Simulation summary

1. tetragonal Hg4SSeTe2 (No. 111): r2SCAN meta-GGA enthalpy of formation -0.20 eV atom⁻¹
2. Mo2ReSSe5 (Cm): HSE06+D3(BJ) volume per atom 18.2 Å³ per atom
3. tetragonal V2Cr3 (No. 139), -1% biaxial strain in the (110) plane: MS0 density of states within about 0.2 eV of the Fermi energy 0.650 states/eV per atom, strain energy 2.577 meV per atom, direction-averaged in-plane stress σip (positive for tension) -3.628 GPa
4. orthorhombic ZrSi2 (zirconium disilicide) (No. 63), at 6 GPa: r2SCAN meta-GGA cell length a 3.645 Å, length of lattice vector b 14.55 Å, unit-cell parameter c 3.629 Å, crystal density 5.088 g/cc, average distance from each atom to its closest neighbor 2.543 Å, shortest Si–X distance (X in the first shell) 2.376 Å [experiment: ZrSi2 (Cmcm): a = 3.698, b = 14.761, c = 3.665 Å (X-ray powder diffraction, on the paper's own axes); ZrSi2 (orthorhombic, Cmcm) at ambient pressure: density = 4880 kg/m³]
5. orthorhombic MgCd2Se3 (No. 36), -2% biaxial strain in the (001) plane: HSE06 hybrid DFT calculated direct band gap 2.196 eV, strain energy 6.019 meV per atom, direction-averaged in-plane stress σip (positive for tension) -1.741 GPa
6. monoclinic CsRbCdCa2O4 (No. 8): GGA-PBEsol average electron effective mass 0.35 m₀
7. hexagonal YGa2 (No. 191): DFT-LDA density of states within about 0.4 eV of the Fermi energy 0.434 states/eV per atom
8. cubic Ta3NbCo4Ge4 (No. 215): SevenNet-0 (machine-learned potential) transverse elastic wave velocity in the polycrystal 1.614 km s⁻¹, Debye temperature derived from elastic moduli 216.8 K
9. rhombohedral YNiCuZn (No. 160): DFT-LDA volume per atom 15.9 Å³ per atom
10. In4NP3 (Amm2): r2SCAN meta-GGA calculated Eg 0.00 eV
11. rhombohedral Hg2Zn3Se4Te (No. 160), +1% biaxial strain in the (0001) plane, other dimensions held: GGA-PBEsol minimum optical phonon frequency ω_min at the Γ point (imaginary modes negative) 20.28 cm-1
12. hexagonal SrPd2Al (No. 194): GGA-PBEsol minimum optical phonon frequency ω_min at the Γ point (imaginary modes negative) 45.06 cm-1, phonon-limited basal-plane resistivity at room temperature 8.381 μΩ cm, phonon contribution to the c-axis resistivity at room temperature 21.68 μΩ cm, electron-phonon coupling parameter 0.288, electronic MFP λe (T = 300 K) 11.61 nm
13. CsKBe2Br6 (Cm), +1.5% biaxial strain in the (100) plane: SevenNet-l3i5 (machine-learned potential) strain energy 1.030 meV per atom, direction-averaged in-plane stress σip (positive for tension) 0.301 GPa
14. rhombohedral ZrNbP2 (No. 160): MACE-MPA-0 (machine-learned potential) minimum optical phonon frequency ω_min at the Γ point (imaginary modes negative) 115.8 cm-1
15. tetragonal ZrPd2Au (No. 139): DFT-LDA density of states within about 0.2 eV of the Fermi energy 0.319 states/eV per atom, Fermi-surface average of vF 5.982 10⁵ m/s
16. cubic HfIrCuAl (No. 216): DFT-LDA volume per atom 14.7 Å³ per atom
17. tetragonal SrCoAl6 (No. 123): WC density of states within about 0.2 eV of the Fermi energy 0.416 states/eV per atom
18. cubic Mg6GeO8 (No. 225): DD-RSH-CAM+SOC calculated Eg 8.41 eV
19. LaCuOTe (P4/nmm), on the lattice of AcCuOTe: vdW-DF2 (remark: doubtful: the cell isn't fully relaxed) calculated Eg 1.24 eV [experiment: unstrained LaCuOTe (ZrCuSiAs type, P4/nmm): band gap = 2.3 eV]
20. NbGeAs (I4mm): r2SCAN meta-GGA enthalpy of formation -0.36 eV atom⁻¹
21. trigonal Mg2SCl2 (No. 164): CAM-B3LYP calculated direct band gap 8.389 eV
22. tetragonal CuGa2AsS2 (No. 119), -1% uniaxial strain along [100]: HSE06 hybrid DFT calculated direct band gap 1.143 eV, strain energy 0.728 meV per atom, σ_uniaxial (tensile > 0) -1.157 GPa
23. rhombohedral Ti2Pt2GePb (No. 160): DFT-LDA (remark: without LO-TO splitting) highest phonon wavenumber at q = 0 (without LO–TO splitting) 291 cm-1
24. rhombohedral ordered ZnS0.2Se0.8 (No. 160), +2.4% biaxial strain in the (11-20) plane, other dimensions held: MACE-MPA-0+D3(BJ) (machine-learned potential) strain energy 11.79 meV per atom, direction-averaged in-plane stress σip (positive for tension) 3.364 GPa
25. SnCl2 (C2/m): rVV10 volume per atom 27.7 Å³ per atom [experiment: SnCl2 (Pnma): volume = 26.49 Å³/atom (diffraction)]
26. InGa3Al4Sb8 (R3m): r2SCAN meta-GGA bulk modulus 53 GPa
27. dreyerite (bismuth vanadate), +1.5% biaxial strain in the (001) plane: GGA-PBEsol (remark: without LO-TO splitting) highest phonon wavenumber at q = 0 (without LO–TO splitting) 849 cm-1 [experiment: unstrained BiVO4 (I41/amd): highest zone-centre phonon = 858 cm⁻¹ (Raman)]
28. triclinic RbBr3 (rubidium tribromide) (No. 2): HSE06 hybrid DFT enthalpy of formation -1.03 eV atom⁻¹ [experiment: RbBr3 (Pnma): formation enthalpy = -100 kcal/mol (298 K)]
29. triclinic CdHgZn2Se3Te (No. 1): HSE06 hybrid DFT calculated Eg 1.26 eV
30. monoclinic CdMg2S3 (No. 9): PET-OMAD-S (machine-learned potential) enthalpy of formation -1.16 eV atom⁻¹
31. monoclinic Ga2SeTe2 (No. 9), -0.5% biaxial strain in the (010) plane: GGA-PBEsol strain energy 0.273 meV per atom, direction-averaged in-plane stress σip (positive for tension) -0.303 GPa
32. Pt4Se3S5 (Pm): rVV10 average distance d_avg from S to the 3 nearest atoms 2.439 Å, average distance d_avg from Se to the 3 nearest atoms 2.553 Å